Calculated properties

BiCuS2 in Cmc2_1, no. 36 by DFT-r2SCAN → atomic volume 22 A^3/atom; vs experiment: BiCuS2 (Pnma): volume 21.81 Å³/atom (diffraction)
LiPbSeBr in P4/nmm by DFT-r2SCAN → maximum eigenvalue of the hole effective-mass tensor 13.06 m_e, VB1–VB2 splitting at the VBM 0.51 eV, smallest vertical gap to the next band up among states near the conduction band edge 0.00 eV, minimum splitting between the top two valence bands near the VBM 0.11 eV, average effective mass of the heavier carrier (r2SCAN) 0.25 m_e